We ran HSE on Sb3GaP4 (No. 6) and found that its theoretical band gap is 0.0 eV. We ran GGA-PBEsol on Al4ZnRh (No. 141) and found that its bulk modulus B is 100 GPa. We ran MS2 on LiHfIrSn (F-43m) and found that its average volume per atom is 16 Å³/atom. When CuNiSn4 (P4/mmm) is calculated with r²SCAN+rVV10, the average volume per atom is 21 Å³/atom. We ran DFT-LDA on AlAu3Pd4 (No. 139) and found that its mean density of states in a window of roughly ±0.2 eV centred on EF is 0.206 states/eV per atom. We ran r²SCAN+D3(BJ)-ATM on K3CuC4N4 (R3c) and found that its lowest zone-center optical phonon frequency (negative if imaginary) is 47.77 1/cm, its ε∞ (isotropic average) is 2.522, its n∞ (orientational average) is 1.588 and its optical anisotropy Δn (ne − no) is -0.010. When K3CuC4N4 (R3c) is measured, the refractive index is 1.5215 (at 589 nm, 298 K). We ran rev-vdW-DF2 on Ga5InSb6 (No. 25) and found that its theoretical band gap is 0.0 eV. When ordered Sc0.5Al0.5N (No. 123) (+1.6% equibiaxial strain in (001), other strain components zero) is calculated with N12, the theoretical band gap is 0.6 eV. When InAgMg2S4 (No. 121) is calculated with GGA-PBEsol, the enthalpy of formation is -0.9 eV atom⁻¹. When GaNiW4C2 (No. 187) is calculated with r²SCAN, the enthalpy of formation is 0.2 eV atom⁻¹. We ran PET-OMAD-S (machine-learned potential) on Au2GaAlO4 (Pnnm) and found that its Voigt–Reuss–Hill shear modulus is 70.28 GPa, its Hill-averaged Young's modulus is 185.8 GPa, its VRH Poisson's ratio is 0.322, its aggregate compressional wave velocity VP is 5.171 km/s, its isotropic aggregate VS is 2.650 km/s and its Debye characteristic temperature from elastic data is 391.5 K. We ran r²SCAN on NiIrSi (No. 131) and found that its ρλ along the c-axis is 12.56 10⁻¹⁶ Ω m². We ran HSE on mitrofanovite Pt3Te4 (remark: doubtful: it includes the strain energy of another functional's geometry) and found that its enthalpy of formation is -0.3 eV atom⁻¹. When SrSnF6 (P312) (+1.8% shear strain between [11-20] and [1-100]) is calculated with r²SCAN+D3(BJ)-ATM, the E_strained − E_unstrained is 0.095 meV/atom and the τ is 0.101 GPa. We ran r²SCAN on TiSe (No. 194) (ε_[0001] = +1%, uniaxial) and found that its average volume per atom is 17 Å³/atom. Experiment gives unstrained TiSe (P63/mmc) a volume of 17.06 Å³/atom (diffraction). We ran LDA+SOC on tetrataenite (FeNi) (+1% isotropic strain within the (110) plane) and found that its mean density of states in a window of roughly ±0.2 eV centred on EF is 0.732 states/eV per atom, its maximum local spin moment is 2.509 Bohr magnetons and its magnitude of the largest atomic orbital magnetic moment is 0.057 Bohr magnetons. When unstrained Fe0.5Ni0.5 (alloy, Fm-3m) is measured, the ordered moment is 2.6 μB (for Fe, neutron diffraction and magnetometry).